Simulation summary

LuVO4 (P2/c), (001) surface, 5.1 Å film
functional: HSE06
calculated band gap: 4.5 eV
experiment: LuVO4 (I41/amd): optical gap = 3.76 eV (at an unstated temperature, by optical absorption, on a single crystal)

Sc$_{6}$TeO$_{12}$ (R$\bar{3}$), (10$\bar{1}$1) facet, thickness t = 11.8 Å
functional: r²SCAN
electron affinity: 2.9 eV

Sc$_{2}$InN$_{3}$ (C2/c), (010) facet, thickness t = 14.4 Å
functional: r²SCAN
ionization potential: 4.3 eV

Zr$_{12}$O$_{3}$N (P312)
functional: PBEsol
volume: 18 Å³ per atom